| formula | symmetry | system | method | remark | result | measured |
|---|---|---|---|---|---|---|
| t-HfO2 | - | ε_[001] = +2%, uniaxial | PBEsol | - | strain energy per atom 3.800 meV per atom; uniaxial stress (tension positive) 5.885 GPa | - |
| Al6SbAs5 | P3m1 | - | GFN1-xTB (tight binding) | - | cell volume per atom 22.3 Å³ per atom | - |
| rhombohedral GeSe | R3m | - | PBE | - | crystal density 5.362 g/cm3; average nearest-neighbor distance ⟨dNN⟩ 2.673 Å; length of lattice vector a 3.971 Å; unit-cell parameter c 10.31 Å; average nearest-neighbor distance at the 3-coordinate Se site 2.673 Å | c = 10.01 Å (powder XRD); GeSe (orthorhombic, Pnma): density 5.52 g/cm³ |
| In3PAs2 | C2 | ordered C2 structure with 56% unlike-atom pairs | PET-OMAD-S+D3(BJ) (machine-learned potential) | - | E_rel (reference: C2 ordering, 50% unlike pairs) 0.835 meV per atom | - |
| B2 RuAl | Pm-3m | biaxially strained by +2.4% in the (001) plane | PBEsol | without LO-TO splitting | maximum zone-center phonon frequency (no LO-TO splitting) 308 cm^-1 | - |
| CdGeN2 | P3m1 | - | PBE | - | mean density of states in a window of roughly ±0.2 eV centred on EF 0.141 states/eV per atom; Fermi velocity averaged over the Fermi surface 1.787 10⁵ m/s; shear modulus (VRH average) 41.48 GPa; Young's modulus (Voigt–Reuss–Hill average) 110.8 GPa; c11 149.1 GPa; c12 84.04 GPa | - |
| Pd4GeTi | P-6m2 | - | PBE+rVV10L | - | mean density of states in a window of roughly ±0.2 eV centred on EF 0.734 states/eV per atom | - |
| Li3Cd | Fm-3m | - | PBEsol | - | length of lattice vector a 6.565 Å; crystal density 3.127 g/cm3; average nearest-neighbor distance ⟨dNN⟩ 2.843 Å; shortest Li–neighbor distance in the first coordination shell 2.843 Å; maximum first-shell Li–neighbour separation r_max 2.843 Å | - |
| Cu4NBr | P-43m | - | PBEsol | - | frequency of the lowest Γ-point optical mode (negative values denote imaginary frequencies) -35.81 cm^-1 | - |
| PtVSi | F-43m | - | PET-OMat-S (machine-learned potential) | - | cell volume per atom 15.9 Å³ per atom | - |
| WSiC2 | P3m1 | +4.5% [1-100]/[0001] shear strain | PBE+SOC | - | theoretical bandgap energy 0.00 eV | - |
| ReB4 | Immm | - | MACE-MPA-0 (machine-learned potential) | - | bulk modulus B 295 GPa | - |
| ordered In0.5Ga0.5Se0.75Te0.25 | P3m1 | - | PBE+D3(BJ) | doubtful | c44 9.47 GPa; VRH Poisson's ratio 0.296 | - |
| GeSnO4 | Cmmm | -1.5% uniaxial strain along [010] | LAK | - | theoretical Eg (direct) 2.084 eV | - |
| CdO | Fm-3m | P = 6 GPa | PBEsol | doubtful | mean density of states in a window of roughly ±0.2 eV centred on EF 0.040 states/eV per atom | - |
| TiNb3C2N2 | P3m1 | - | r2SCAN | - | mean density of states in a window of roughly ±0.4 eV centred on EF 0.473 states/eV per atom | - |
| AgAlTe2 | R-3m | - | PET-MAD-S 1.6 (machine-learned potential) | without LO-TO splitting | maximum zone-center phonon frequency (no LO-TO splitting) 279 cm^-1 | - |
| Rh | Fm-3m | - | SCAN | - | Debye temperature (elastic) 502.2 K | Debye temperature 480 K (compiled low-temperature limit) |
| TaVWN3 | Amm2 | ε_[001] = -2.4%, uniaxial | LDA | - | mean density of states in a window of roughly ±0.2 eV centred on EF 0.398 states/eV per atom | - |
| Ba2Fe3As4 | Ibam | - | PBE | - | highest spin moment of any atom 1.960 μB | - |
| InAl2N3 | Cmc21 | - | PBEsol+D3 | - | theoretical Eg (direct) 1.597 eV | - |
| BaGeO3 | P63mc | - | LDA | doubtful: it includes the strain energy of another functional's geometry | ΔE (vs. P63/mmc phase) -2.60 meV per atom | - |
| ordered Sn0.5Si0.5O2 | C2/m | - | SevenNet-l3i5 (machine-learned potential) | - | formation energy -1.99 eV/atom | - |
| Ta2V2CN3 | C2/m | - | MACE-MPA-0 (machine-learned potential) | - | bulk modulus B 235 GPa | - |
| LiInTe2 | R3m | - | PET-OMat-S+D3(BJ) (machine-learned potential) | - | cell volume per atom 31.7 Å³ per atom | - |
| LaIrSi3 | I4mm | - | PET-OMat-S (machine-learned potential) | without LO-TO splitting | maximum zone-center phonon frequency (no LO-TO splitting) 373 cm^-1 | - |
| NbAs | I41md | biaxially strained by +1% in the (001) plane | WC | - | cell volume per atom 17.5 Å³ per atom | unstrained NbAs (I41md): volume 17.39 Å³/atom (diffraction) |
| MnSbS3 | R-3 | biaxially strained by -2.4% in the (0001) plane | rVV10 | - | theoretical Eg (direct) 0.655 eV | - |
| ordered Ga0.2Al0.8Sb | Imm2 | - | PBEsol | - | formation energy -0.11 eV/atom | - |
| cubic LaTiO3 | Pm-3m | - | r2SCAN | - | cell volume per atom 12.2 Å³ per atom | volume 12.05 Å³/atom (diffraction) |
| A15 Nb3Au | - | ε_[110] = +4.5%, uniaxial | PBEsol | - | mean density of states in a window of roughly ±0.2 eV centred on EF 1.375 states/eV per atom; strain energy per atom 15.24 meV per atom; uniaxial stress (tension positive) 6.902 GPa | - |
| GaBi5 | P-62m | - | PBEsol | - | cell volume per atom 28.7 Å³ per atom | - |